{"formula": "Al1 As1 Se1 Si1", "sg": "P3m1, No. 156", "xc": "MACE-MPA-0+D3(BJ) (machine-learned potential)", "remark": "without LO-TO splitting", "highest Γ-point phonon frequency [cm^-1]": 460}
{"formula": "Cs3O4F", "sg": "I4/mmm", "xc": "SevenNet-l3i5 (machine-learned potential)", "remark": "without LO-TO splitting", "highest Γ-point phonon frequency [cm^-1]": 1110}
{"formula": "Cd1 Hg3 Se2 Te2", "sg": "R3m, No. 160", "case": "with the lattice vectors of Hg₃ZnSe₂Te₂", "xc": "GGA-PBEsol", "remark": "without LO-TO splitting", "highest Γ-point phonon frequency [cm^-1]": 179}
{"formula": "Ag1 In1 La6 Zn4", "sg": "I4/mmm, No. 139", "case": "under uniaxial strain of +2.4% in the [001] direction, other dimensions fixed", "xc": "PET-OMat-S (machine-learned potential)", "remark": "without LO-TO splitting", "highest Γ-point phonon frequency [cm^-1]": 120}
{"formula": "In1 K1 O2", "sg": "P6₃/mmc, No. 194", "xc": "r²SCAN+D4", "remark": "without LO-TO splitting", "highest Γ-point phonon frequency [cm^-1]": 519}
{"formula": "Ga2 O4 Sr1", "sg": "P2₁, No. 4", "xc": "r²SCAN", "remark": "without LO-TO splitting", "highest Γ-point phonon frequency [cm^-1]": 791}
{"formula": "Mg1 Zr3", "sg": "Cmcm, No. 63", "xc": "PET-MAD-S 1.6 (machine-learned potential)", "remark": "without LO-TO splitting", "highest Γ-point phonon frequency [cm^-1]": 252}
{"formula": "As2 Co2 O7", "sg": "C2/m, No. 12", "case": "under 15 GPa pressure", "xc": "HSE", "remark": "without LO-TO splitting", "highest Γ-point phonon frequency [cm^-1]": 1095}
{"formula": "O2 Pb1", "sg": "I4/m, No. 87", "case": "under uniaxial strain of -4.5% in the [110] direction", "xc": "r²SCAN", "remark": "without LO-TO splitting", "highest Γ-point phonon frequency [cm^-1]": 629, "experimental value": "unstrained O2 Pb1 (P42/mnm): highest zone-centre phonon 653 cm⁻¹ (Raman)"}
{"formula": "Cd2 Hg1 S4 Zn1", "sg": "R3m, No. 160", "case": "under uniaxial strain of +3% in the [11̄00] direction, other dimensions fixed", "xc": "GGA-PBEsol", "remark": "without LO-TO splitting", "highest Γ-point phonon frequency [cm^-1]": 309}
{"formula": "K2MgH3F", "sg": "Immm", "case": "+2% biaxial strain in the (001) plane", "xc": "GGA-PBEsol", "remark": "without LO-TO splitting", "highest Γ-point phonon frequency [cm^-1]": 1127}
{"formula": "As1 Bi1 Se2 Te1", "sg": "P2₁/m, No. 11", "case": "under 3 GPa pressure", "xc": "rVV10", "remark": "without LO-TO splitting", "highest Γ-point phonon frequency [cm^-1]": 201}
{"formula": "Y4Al2O", "sg": "I4/mmm", "xc": "MACE-MPA-0 (machine-learned potential)", "remark": "without LO-TO splitting", "highest Γ-point phonon frequency [cm^-1]": 398}
{"formula": "Ti2WNi", "sg": "Fm-3m", "case": "+0.5% uniaxial strain along [001]", "xc": "MACE-MPA-0 (machine-learned potential)", "remark": "without LO-TO splitting", "highest Γ-point phonon frequency [cm^-1]": 195}
{"formula": "RuMoCN", "sg": "Amm2", "xc": "PET-OMat-S (machine-learned potential)", "remark": "without LO-TO splitting", "highest Γ-point phonon frequency [cm^-1]": 668}
{"formula": "Ni1 Pd1 Pt8", "sg": "P4/m, No. 83", "case": "(001) biaxial strain, ε = -0.8%", "xc": "GGA-PBEsol", "remark": "without LO-TO splitting", "highest Γ-point phonon frequency [cm^-1]": 206}
{"formula": "Ba5 S3 Se1 Te1", "sg": "Cm, No. 8", "xc": "r²SCAN", "remark": "without LO-TO splitting", "highest Γ-point phonon frequency [cm^-1]": 200}
{"formula": "wurtzite InAs", "case": "under uniaxial strain of -1% in the [112̄0] direction", "xc": "GGA-PBEsol", "remark": "without LO-TO splitting", "highest Γ-point phonon frequency [cm^-1]": 215, "experimental value": "InAs (P63mc): highest zone-centre phonon 217.2 cm⁻¹ (nanostructure, 78 K, Raman scattering)"}
{"formula": "NbNi2", "sg": "I4/mmm", "xc": "BLYP", "remark": "without LO-TO splitting", "highest Γ-point phonon frequency [cm^-1]": 210}
{"formula": "C1 Sc6 Sn2", "sg": "Fm3̄m, No. 225", "xc": "HSE", "remark": "without LO-TO splitting", "highest Γ-point phonon frequency [cm^-1]": 513}
{"formula": "Ba2 Pb1 Sr1 Te4", "sg": "P2/m, No. 10", "xc": "PET-MAD-S 1.6 (machine-learned potential)", "remark": "without LO-TO splitting", "highest Γ-point phonon frequency [cm^-1]": 131}
{"formula": "Cl1 Na2 O6 Sc1", "sg": "R3̄, No. 148", "xc": "rVV10", "remark": "without LO-TO splitting", "highest Γ-point phonon frequency [cm^-1]": 667}
{"formula": "Al1 As5 Ga2 In2", "sg": "Imm2, No. 44", "xc": "GGA-PBEsol", "remark": "without LO-TO splitting", "highest Γ-point phonon frequency [cm^-1]": 351}
{"formula": "Hg3 Se4 Te2 Zn3", "sg": "Cm, No. 8", "xc": "GGA-PBEsol", "remark": "without LO-TO splitting", "highest Γ-point phonon frequency [cm^-1]": 208}